Computed values

1. hexagonal germanium(II) sulfide (GeS) (P6$_{3}$mc), calculated at 600 K: r2SCAN+rVV10 phonon thermal conductivity along the a axis 3.0 W m⁻¹ K⁻¹, lattice contribution to the b-axis thermal conductivity 3.0 W m⁻¹ K⁻¹, κ$_{lat}$ (c axis) 0.69 W m⁻¹ K⁻¹
2. orthorhombic Sm(OH)$_{2}$Cl (Pnma): r²SCAN average volume per atom 12.4 Å^3/atom; vs measured: volume = 12.42 Å³/atom (296 K, diffraction)
3. orthorhombic Cu$_{2}$SiS$_{3}$ (Cmc2$_{1}$): r2SCAN+SOC intrinsic electrical conductivity in the a direction divided by the relaxation time at 900 K 0.00089 ×10¹⁸ per Ω m s, intrinsic b-axis conductivity per unit relaxation time (σ$_{b}$/τ) at T = 900 K 0.00069 ×10¹⁸ per Ω m s, intrinsic electrical conductivity in the c direction divided by the relaxation time at 900 K 0.0011 ×10¹⁸ per Ω m s
4. tetragonal PdAlCr$_{4}$S$_{8}$ (I-4m2): r2SCAN and PBEsol+U low-frequency dielectric constant 14.6
5. tetragonal RhTaO$_{4}$ (I4$_{1}$md), conduction electrons: HSE06+SOC Seebeck coefficient α for a doping density of 1e+18/cm³ at 900 K -764 μV/K, Seebeck coefficient α for a doping density of 1e+19/cm³ at 900 K -566 μV/K, Seebeck coefficient α for a doping density of 1e+20/cm³ at 900 K -368 μV/K, Seebeck coefficient α for a doping density of 1e+21/cm³ at 900 K -178 μV/K
6. trigonal Bi$_{2}$Sn$_{2}$Se$_{5}$ (P-3m1): r2SCAN+SOC (remark: The undoped crystal's own electrons and holes change the coefficient by 10 μV/K or more up to 10¹⁹ per cm³ at 300 K, up to 10²⁰ at 600 K and up to 10²⁰ at 900 K, and the second set's often at heavier doping and lower temperature too. Those values hang on the gap, and on giving electrons and holes the same relaxation time. r2SCAN usually makes a gap too narrow. HSE06 gives these bands a gap of 0.14 eV) n$_{i}$ at 300 K 4.5e+18 cm^-3, n$_{i}$ at 600 K 2.7e+19 cm^-3, n$_{i}$ at 900 K 7.2e+19 cm^-3
7. tetragonal La$_{2}$IrPt$_{3}$Al$_{4}$ (P-4m2): r²SCAN high-energy cut-off of the phonon spectrum 45 meV
8. triclinic Bi$_{3}$TaO$_{7}$ (P-1): r²SCAN high-frequency dielectric constant 5.77, lattice contribution to the static dielectric constant 83.4, refraction index 2.40, Δn 0.045, optical reflectivity at photon energies below E$_{g}$ 0.170, optical polarizability 24.1 Å³ per formula unit
9. monoclinic LaAgGeTe$_{3}$ (P2$_{1}$/m): r2SCAN+rVV10 √⟨u_a²⟩ of Ag at 298 K 0.153 Å, rms vibrational amplitude of Ag in the b direction at 298 K 0.124 Å, 298 K rms displacement ⟨u_c²⟩^(1/2) of silver atoms 0.119 Å, √⟨u_a²⟩ of La at 298 K 0.107 Å, rms vibrational amplitude of La in the b direction at 298 K 0.086 Å, 298 K rms displacement ⟨u_c²⟩^(1/2) of lanthanum atoms 0.103 Å
10. tetragonal SrCu$_{2}$O$_{4}$ (I4$_{1}$/a), calculated at 600 K: r²SCAN frequency at which the normalised accumulated lattice thermal conductivity for 100 nm crystallites reaches 50% 77 cm^-1, frequency at which the normalised accumulated lattice thermal conductivity for 100 nm crystallites reaches 90% 181 cm^-1
11. chalcopyrite copper gallium ditelluride: r2SCAN+rVV10 dν/dP of the highest-wavenumber mode 5.3 cm-1/GPa, mode Grüneisen parameter of the highest-frequency phonon 1.46, lowest mode Grüneisen constant from 50 cm-1 upwards -1.3, modulus of volume elasticity 58 GPa; vs measured: bulk modulus = 51.5 GPa (from speeds of sound)
12. HfCuGe (I4/mmm), holes: HSE06+SOC Seebeck coefficient α for a doping density of 1e+18/cm³ at 300 K -2 μV/K, Seebeck coefficient α for a doping density of 1e+19/cm³ at 300 K -2 μV/K, Seebeck coefficient α for a doping density of 1e+20/cm³ at 300 K -2 μV/K, Seebeck coefficient α for a doping density of 1e+21/cm³ at 300 K -2 μV/K
13. orthorhombic Ca$_{3}$ZnO$_{4}$ (Pmn2$_{1}$), valence-band holes: HSE06+SOC Seebeck coefficient α for a doping density of 1e+18/cm³ at 900 K 803 μV/K, Seebeck coefficient α for a doping density of 1e+19/cm³ at 900 K 604 μV/K, Seebeck coefficient α for a doping density of 1e+20/cm³ at 900 K 405 μV/K, Seebeck coefficient α for a doping density of 1e+21/cm³ at 900 K 202 μV/K
14. orthorhombic BeSnN$_{2}$ (Pna2$_{1}$), calculated at 600 K: r²SCAN cubic force at classical thermal amplitudes (% of harmonic) 19, 100 × τ$_{4ph}$⁻¹/τ$_{total}$⁻¹ for heat-carrying modes 4, percentage of κ$_{lat}$ carried by phonon coherences 5
15. cubic NaTl$_{2}$MoF$_{6}$ (Fm-3m): r2SCAN+U (remark: without LO-TO splitting) top zone-centre optical mode 530 cm^-1
16. SrYCuTe3 (Cmcm), holes: HSE06+SOC peak τ-scaled power factor σS²/τ at 300 K under the constraint abs(S) ≥ 100 μV K⁻¹ 3.3 ×10¹⁰ W/(m K² s)
17. tetragonal Ga$_{2}$GeSe (I-42d): HSE06+SOC S (undoped, 900 K) -470 μV/K
18. monoclinic NiSn(PO$_{4}$)$_{2}$ (P2$_{1}$/m), calculated at 300 K: r2SCAN+U median phonon mean free path for heat conduction 59 nm, v$_{median}$ of heat-carrying phonons 3.1 km/s, thermal-conductivity-weighted median phonon lifetime 18 ps
19. monoclinic Na$_{3}$In(PO$_{4}$)$_{2}$ (C2/m): r²SCAN Fröhlich α for holes 7.7, electron Fröhlich coupling constant 3.7
20. cubic plutonia (PuO$_{2}$) (Fm-3m): r²SCAN average volume per atom 13.2 Å^3/atom; vs measured: volume = 13.09 Å³/atom (diffraction)
21. ZrCoBi (F-43m), holes: PBEsol on HSE06 bands+SOC total density-of-states effective mass at 300 K 1.2 m0, effective density of states N$_{eff}$ at 300 K 3.4 ×10¹⁹ per cm³, calculated Seebeck coefficient S at 300 K and 1 × 10¹⁸ cm⁻³ 480 μV/K, modeled (S²σ)_max at 300 K 24 μW/(cm K²), high-frequency dielectric constant 18.9, ε$_{s}$ 28.7
22. YMo2SbO9 (C2/c): r²SCAN high-frequency dielectric constant 3.74, lattice contribution to the static dielectric constant 7.32, refraction index 1.93, Δn 0.061, optical reflectivity at photon energies below E$_{g}$ 0.101, optical polarizability 23.1 Å³ per formula unit
23. tetragonal neodymium ditelluride (NdTe$_{2}$) (P4/nmm), conduction electrons: r2SCAN+SOC (remark: The undoped crystal's own electrons and holes change the coefficient by 10 μV/K or more up to 10²⁰ per cm³ at 300 K, up to 10²¹ at 600 K and up to 10²¹ at 900 K, and the second set's often at heavier doping and lower temperature too. Those values, of which some even have their sign reversed, hang on the overlap, and on giving electrons and holes the same relaxation time. r2SCAN can close a real gap) Seebeck coefficient α for a doping density of 1e+18/cm³ at 900 K 1 μV/K, Seebeck coefficient α for a doping density of 1e+19/cm³ at 900 K 1 μV/K, Seebeck coefficient α for a doping density of 1e+20/cm³ at 900 K 1 μV/K, Seebeck coefficient α for a doping density of 1e+21/cm³ at 900 K 1 μV/K
24. hexagonal Sr$_{3}$AlN$_{3}$ (P6$_{3}$/m): r²SCAN single-axis rms displacement u$_{rms}$ (Sr, 0 K) 0.041 Å, single-axis rms displacement u$_{rms}$ (Al, 0 K) 0.047 Å, single-axis rms displacement u$_{rms}$ (N, 0 K) 0.061 Å
25. monoclinic SrAg$_{2}$SiF$_{8}$ (P2/m): r²SCAN phonon cutoff frequency 820 cm^-1, maximum ω$_{LO}$(Γ) 820 cm^-1
26. rhombohedral CuGePS (R3m): r²SCAN mean onsite force constant of the copper atoms 88 N/m, mean onsite force constant of the germanium atoms 206 N/m, mean onsite force constant of the phosphorus atoms 189 N/m, mean onsite force constant of the sulfur atoms 167 N/m
27. orthorhombic ordered ZnTe$_{0.8}$S$_{0.2}$ (Imm2), calculated at 300 K: r2SCAN+rVV10 κ$_{L}$ 9.0 W m⁻¹ K⁻¹, lattice contribution to thermal conductivity in the isotopically pure limit 9.3 W m⁻¹ K⁻¹, lattice thermal conductivity of a polycrystal with 100 nm grains 3.8 W m⁻¹ K⁻¹, thermal diffusivity α (lattice only) 6.0 mm²/s, isochoric volumetric heat capacity 1.51 MJ/(m³ K), heat-capacity-weighted anharmonic phonon linewidth as a percentage of frequency 1.3
28. TlBS2 (R-3m), at 600 K: r²SCAN κ$_{L}$ 0.59 W m⁻¹ K⁻¹, lattice contribution to thermal conductivity in the isotopically pure limit 0.60 W m⁻¹ K⁻¹, lattice thermal conductivity of a polycrystal with 100 nm grains 0.58 W m⁻¹ K⁻¹, thermal diffusivity α (lattice only) 0.33 mm²/s, isochoric volumetric heat capacity 1.82 MJ/(m³ K), heat-capacity-weighted anharmonic phonon linewidth as a percentage of frequency 7.7
29. MnTe2O5 (Pbcn): r2SCAN+U vibrational free energy at 50 K 58 meV/atom, vibrational free energy at 100 K 55 meV/atom, vibrational free energy at 200 K 42 meV/atom, vibrational free energy at 298 K 21 meV/atom, vibrational free energy at 600 K -83 meV/atom, vibrational free energy at 1000 K -275 meV/atom
30. orthorhombic CoSc$_{2}$IrO$_{8}$ (Cmmm), calculated at 600 K: r2SCAN+U frequency ω at which the normalized cumulative κ$_{L}$ reaches 50% 81 cm^-1, frequency ω at which the normalized cumulative κ$_{L}$ reaches 90% 270 cm^-1
31. monoclinic Ba$_{2}$AlH$_{7}$ (C2/c), calculated at 600 K: r²SCAN lattice contribution to the thermal conductivity along a within one grain of size 100 nm 1.8 W m⁻¹ K⁻¹, lattice contribution to the thermal conductivity along b within one grain of size 100 nm 1.4 W m⁻¹ K⁻¹, intragrain lattice thermal conductivity along c for a grain size of 100 nm 1.6 W m⁻¹ K⁻¹
32. tetragonal Ba$_{3}$Ga$_{2}$O$_{6}$ (I4/mmm): r²SCAN wavenumber of the most intense infrared band 225 cm^-1, intensity of the strongest infrared line 4922 km/mol, total IR intensity 7770 km/mol, highest polar LO phonon frequency 636 cm^-1